Calculated properties

Experimentally, Al2O3 (phase not stated) has a band gap of 8.8 eV. With M06-SX, we obtain for Al₂O₃ (space group R3m, no. 160) a calculated energy band gap of 6.63 eV.
With GAM, we obtain for Zn₄SeSPo₂ (space group I4̄, no. 82) (uniaxial [110] strain of +1%) a calculated energy band gap of 0.16 eV.
With HSEsol, we obtain for TiRh₂Zn (space group P4/mmm, no. 123) a calculated energy band gap of 0.00 eV.
Experimentally, unstrained TaSe2 (P63/mmc) has a band gap of 0 eV (a metal, no gap). With HSE06+D3(BJ), we obtain for TaSe2 (space group R-3m) (+1% biaxial strain in the (0001) plane) a calculated energy band gap of 0.00 eV.